Simulation summary

Within PBEsol+D3(BJ), silicon diselenide (SiSe2) (space group I-42d, #122) is found to have a volume per atom of 23.5 Å^3/atom. Experiment gives SiSe2 (Ibam) a volume of 28.25 Å³/atom (diffraction). SrBa3S4 (space group R-3m) was studied in LAK, where its formation energy per atom equals -2.45 eV per atom. ordered PbSe0.5Te0.5 (space group R-3m, #166) (+3% biaxial strain in the (0001) plane, other dimensions held) was studied in PBEsol (remark: without LO-TO splitting), where its top zone-centre optical mode equals 126 cm-1. K3Na3O2S (space group Cm, #8) was studied in r2SCAN, where its transverse elastic wave velocity in the polycrystal equals 2.319 km s⁻¹ and its elastic-constant Debye temperature T_D equals 266.4 K.